Q: What does r²SCAN give for the Nb-Fe-Ni compound Nb₂Fe₃Ni (R-3m, No. 166) (moments aligned ↑↑↓)?
A: The magnetization M is 0.30 μB/atom.

Task: estimate the HSE result for sodium calcium iridium hydride (NaCaIrH₆) (P4/nmm, No. 129) (biaxially strained by +0.8% in the (001) plane).
Answer: cell length a 5.185 Å, c-axis length 7.212 Å, theoretical density 4.476 g/cc, mean nearest-neighbour (NN) spacing 1.868 Å, minimum distance from Ca to its nearest neighbors 2.527 Å and longest Ca–neighbour distance in the first coordination sphere 2.593 Å

Q: What does r²SCAN give for vanadium cadmium oxide (V₄CdO₁₀) (Amm2, No. 38) (+1.5% strain applied along the [001] axis)?
A: The longest Cd–neighbour distance in the first coordination sphere is 2.217 Å and the mean strain normal to the load axis is -0.187 %.

Task: estimate the PET-OMAD-S (machine-learned potential) result for post-perovskite MgGeO3 (Cmcm) (+1% biaxial strain in the (100) plane).
Answer: mean atomic volume 9.3 Å^3/atom
Experimentally, unstrained MgGeO3 (C2/c) has a volume of 10.88 Å³/atom (293 K, diffraction).

Task: estimate the GGA-PBEsol result for MnO (Cm) (at 6 GPa).
Answer: maximum atom-resolved spin moment 3.916 Bohr magnetons
As measured, MnO (rock-salt, Fm-3m) at ambient pressure has an ordered moment of 4.7 μB (for Mn).

Q: What does SevenNet-l3i5 (machine-learned potential) give for ordered ScAs₀.₅Sb₀.₅ (R-3m, No. 166)?
A: The formation energy from the elements is -1.15 eV/atom.

Q: What does PET-MAD-S 1.6 (machine-learned potential) give for SnCd2STe2 (Imm2)?
A: The formation energy from the elements is -0.43 eV/atom.

Task: estimate the SevenNet-0 (machine-learned potential) result for the La-Ru-Zn compound LaRuZn (P-62m, No. 189).
Answer: mean atomic volume 20.7 Å^3/atom

Task: estimate the r2SCAN+rVV10 result for the Ta-Ir-Mg compound TaIr₃Mg₂ (P4/mmm, No. 123) (P = 5 GPa).
Answer: electronic DOS in a window of about ±0.2 eV centered on the Fermi energy 0.332 states/eV per atom

Task: estimate the DD-RSH-CAM result for Ga₂GeMgO₆ (R-3, No. 148).
Answer: optical absorption threshold at 10 per micron 7.795 eV, reflectivity R(λ = 589 nm) 6.908 %, real refractive index (589 nm) 1.713, optical extinction coefficient at a wavelength of 589 nm 0.000, real refractive index (193 nm) 1.883 and optical extinction coefficient at a wavelength of 193 nm 0.000

Task: estimate the SevenNet-0 (machine-learned potential) result for the Ni-Ru compound NiRu₇ (Fm-3m, No. 225).
Answer: polycrystalline shear modulus in the Voigt-Reuss-Hill approximation 20.38 GPa, Young's modulus E in the Hill approximation 59.69 GPa, elastic constant C11 295.4 GPa, elastic constant C12 268.0 GPa, elastic constant C44 26.63 GPa and νH 0.464

Task: estimate the r²SCAN result for the Ba-Ca-Pb compound BaCaPb (Pnma, No. 62).
Answer: longest Ca–neighbour distance in the first coordination sphere 3.336 Å

Q: What does Stillinger-Weber (force field) give for ordered Cd₀.₅Hg₀.₅Te₀.₇₅S₀.₂₅ (P1, No. 1) (-3% strain applied along the [001] axis)?
A: The mean atomic volume is 31.1 Å^3/atom.

Q: What does PET-MAD-S 1.6 (machine-learned potential) give for molybdenum arsenide (Mo₂As₃) (C2/m, No. 12) (biaxially strained by -1.6% in the (001) plane)?
A: The mean atomic volume is 17.4 Å^3/atom.

Q: What does r2SCAN+D3(BJ) give for C₄H₅BrN₂O (P-1, No. 2) (P = 4 GPa)?
A: The relative volume variation is -16.96 %.

Q: What does HSE give for Cd₄HfO₈Si (P2/m, No. 10)?
A: The CBM effective mass is 0.26 m_0.